compound & symmetry & method & cell volume per atom [Å³/atom] & measured \\
\hline
LaNi2Al9 & P6/mmm & DFT-r2SCAN & 17.2 & - \\
NaLiMnCl4 & Imma & r2SCAN+U & 22.5 & - \\
HgMn(SeO4)2 & C2/m & r2SCAN+U & 14.5 & - \\
hafnium diantimonide & P4/nmm & DFT-r2SCAN & 24.2 & HfSb2 (Pnnm): volume 24.00 Å³/atom (diffraction) \\
Tl2ReCl4F2 & C2/m & r2SCAN+rVV10 & 22.7 & - \\
CmCr2B6 & Immm & DFT-r2SCAN & 9.2 & - \\
Hf2FeAu & P4/mmm & DFT-r2SCAN & 17.7 & - \\
Ca5Sn3O & I4/mcm & DFT-r2SCAN & 28.1 & - \\
C14H11ClN2OS & P-1 & r2SCAN+rVV10 & 10.5 & - \\
Rb2Cu2PuTe4 & C2/m & r2SCAN+rVV10 & 31.1 & - \\
CuAu4Ga2 & R-3m & DFT-r2SCAN & 16.8 & - \\
Ag3NiCl6 & R-3 & r2SCAN+U & 22.2 & - \\